Calculated properties

[r2SCAN+rVV10] monoclinic Ta10Te5Se13 [Cm]: atomic volume = 22.3 Å³ per atom
[DFT (r2SCAN)] triclinic CaSn3F12 [P-1]: atomic volume = 16.5 Å³ per atom
[r2SCAN+rVV10] tetragonal BaGa2Te4 [P422]: atomic volume = 34.8 Å³ per atom
[DFT (r2SCAN)] monoclinic MgZrF6 [P21/c]: atomic volume = 15.2 Å³ per atom
[r2SCAN+D4] monoclinic GeS [P21/m]: atomic volume = 21.4 Å³ per atom; vs experiment: GeS (Pnma): volume 20.54 Å³/atom (diffraction)
[DFT (r2SCAN)] tetragonal NaPd4Si4 [I422]: atomic volume = 17.8 Å³ per atom
[DFT (r2SCAN)] Mn2CoSi [P4/nmm]: atomic volume = 11.2 Å³ per atom
[DFT (r2SCAN)] L10 CoPt: atomic volume = 13.3 Å³ per atom; vs experiment: volume 13.34 Å³/atom (diffraction)
[r2SCAN+rVV10] Tl2Sc7N6 [P63/mmc]: atomic volume = 13.8 Å³ per atom
[r2SCAN+rVV10] orthorhombic K2MgSe2 [Ibam]: atomic volume = 30.4 Å³ per atom
[hybrid DFT (HSE06)] trigonal Sc2AlSiSe4 [P-3m1]: atomic volume = 26.0 Å³ per atom
[r2SCAN+U] orthorhombic Ba16LaCu7NbTe7O48 [Cmmm]: atomic volume = 14.0 Å³ per atom
[DFT (r2SCAN)] orthorhombic Ca2Ni2O5 [Pbam]: atomic volume = 11.0 Å³ per atom
[DFT (r2SCAN)] hexagonal YRhSn [P-62m]: atomic volume = 20.9 Å³ per atom
[DFT (r2SCAN)] tetragonal PrMnB4 [I4/mmm]: atomic volume = 11.2 Å³ per atom
[r2SCAN+rVV10] rhombohedral K2Ti(OH)6 [R-3]: atomic volume = 9.6 Å³ per atom